Computed values

rutile-type magnesium difluoride, (001) plane strained biaxially by +0.8% | PBE+D3 | mean clamped-ion dielectric constant: 2.001; vs experiment: unstrained MgF2 (rutile, P42/mnm): electronic permittivity = 1.9
AlGaN2 [P3m1], on the lattice of AlInN2 | AM05 | mean clamped-ion dielectric constant: 6.036 | directionally averaged long-wavelength refractive index: 2.457; vs experiment: Al0.5Ga0.5N (alloy, P63mc): electronic permittivity = 4.4 (film, in the basal plane, infrared ellipsometry)
TiO₂ (titanium(IV) oxide) [P6₂22, #180], under +1.5% shear between [11̄00] and [112̄0] | DFT (PBEsol) | mean clamped-ion dielectric constant: 3.664 | directionally averaged long-wavelength refractive index: 1.914; vs experiment: unstrained TiO2 (anatase, I41/amd): refractive index = 2.55 (powder); unstrained TiO2 (rutile, P42/mnm): electronic permittivity = 7.37 (weighted mean over directions)
ordered Sn₀.₂₅Si₀.₇₅O₂ [Immm, #71] | DFT (PBEsol) | mean clamped-ion dielectric constant: 3.771 | directionally averaged long-wavelength refractive index: 1.942
SrNb₂O₆ (strontium metaniobate) [P4/mmm, #123] | DFT (PBE) | mean clamped-ion dielectric constant: 5.984 | directionally averaged long-wavelength refractive index: 2.446 | birefringence Δn (ne − no): -0.024
zincblende gallium monophosphide, (001) plane strained biaxially by +1.6% | DFT (PBE) | mean clamped-ion dielectric constant: 10.87 | directionally averaged long-wavelength refractive index: 3.297; vs experiment: unstrained GaP (F-43m): refractive index = 3.31; unstrained GaP (zincblende, F-43m): electronic permittivity = 9.036
InBN₂ [P3m1, #156] | DFT (PBEsol) (remark: doubtful) | mean clamped-ion dielectric constant: 8.026
YInN₂ [P4/nmm, #129] | r2SCAN meta-GGA (remark: doubtful) | mean clamped-ion dielectric constant: 8.513
rocksalt magnesium monoxide | DFT (PBEsol) | mean clamped-ion dielectric constant: 3.164; vs experiment: electronic permittivity = 2.95 (NaCl type, infrared reflectivity oscillator fit)
CsCl-type caesium iodide [Pm3̄m, #221] | DFT (PBEsol) | mean clamped-ion dielectric constant: 3.490; vs experiment: electronic permittivity = 3 (CsCl type, infrared reflectivity oscillator fit)
rock-salt PbTe [Fm-3m], +1.2% uniaxial strain along [001] | DFT (PBEsol) (remark: doubtful) | mean clamped-ion dielectric constant: 30.69 | directionally averaged long-wavelength refractive index: 5.540; vs experiment: unstrained PbTe (Fm-3m): electronic permittivity = 32.8 (low temperature), refractive index = 5.5 (infrared, over 3.5-40 um)
Ta₂O₅ (tantalum(V) oxide) [Cmmm, #65], (001) plane strained biaxially by +1.5% | DFT (PBE) | mean clamped-ion dielectric constant: 5.476 | directionally averaged long-wavelength refractive index: 2.340; vs experiment: unstrained Ta2O5 (phase not stated): electronic permittivity = 4.8, refractive index = 2.28 (at 400 nm)